DFT results

Compound & Space group & System & Theory & Remark & Result & experiment \\
\hline
zinc-blende InP & F-43m & - & DFT-r2SCAN & - & cell length a 5.905 angstrom & a = 5.86 Å (single crystal, 300 K) \\
MnPd2Au & P4/mmm & - & DFT-PBEsol & - & cell length a 3.935 angstrom; c 3.851 angstrom & - \\
palladium platinum germanide Pd$_3$PtGe$_2$ & C2/c & substitutional Sb on the Ge site, 1 in 8 & DFT-PBEsol & - & cell length a 7.593 angstrom; lattice parameter b 12.69 angstrom; c 5.449 angstrom; average distance from the impurity site to the 9 nearest atoms 2.769 angstrom; change in average atomic volume 1.246 % & - \\
zirconium molybdenum nitride ZrMoN$_2$ & P31m & - & DFT-r2SCAN & - & cell length a 5.261 angstrom; c 5.858 angstrom & - \\
Sc-Fe-In compound Sc$_2$FeIn & P4/mmm & - & DFT-r2SCAN & - & cell length a 3.219 angstrom; c 7.190 angstrom; calculated density 5.806 g cm⁻³; average nearest-neighbour interatomic distance 2.811 angstrom; min. internuclear distance 2.711 angstrom & - \\
Hf5Co2Sb & Fmmm & Zr substituting for Hf (3-fold site), 1 in 20 & DFT-r2SCAN & - & cell length a 9.908 angstrom; lattice parameter b 9.911 angstrom; c 12.66 angstrom; average distance from the impurity site to the 3 nearest atoms 2.651 angstrom; change in average atomic volume 0.172 % & - \\
barium lanthanum copper selenide BaLaCuSe$_3$ & Pnma & - & DFT-r2SCAN & - & cell length a 11.28 angstrom; lattice parameter b 4.297 angstrom; c 13.94 angstrom & - \\
Zn2Mo3O8 & P63mc & - & DFT-r2SCAN & doubtful: this method may have relaxed the cell to another structure than the given one & cell length a 5.747 angstrom; c 10.41 angstrom & a = 5.784, c = 9.9 Å (single crystal, single-crystal X-ray diffraction) \\
SrCa2ZnN & Pmmm & - & DFT-r2SCAN & - & cell length a 4.860 angstrom; lattice parameter b 4.868 angstrom; c 5.269 angstrom & - \\
L10 AlTi & - & - & DFT-r2SCAN & - & cell length a 2.810 angstrom; c 4.066 angstrom & AlTi (tetragonal P4/mmm): a = 2.826, c = 4.074 Å (phase in multiphase Dy-doped Ti-Al alloy, XRD Rietveld refinement) \\
O$_3$S & P2$_1$/c & - & r²SCAN+D3(BJ) & - & cell length a 6.091 angstrom; lattice parameter b 4.046 angstrom; c 8.956 angstrom & a = 6.2, b = 4.06, c = 9.31 Å (X-ray diffraction, on the paper's own axes) \\
magnesium mercury telluride Mg$_3$HgTe$_4$ & P$\bar{4}$3m & substitutional I on the Te site, 1 in 16 & DFT-r2SCAN & - & cell length a 6.527 angstrom; average distance from the impurity site to the 4 nearest atoms 3.090 angstrom; change in average atomic volume 1.654 % & - \\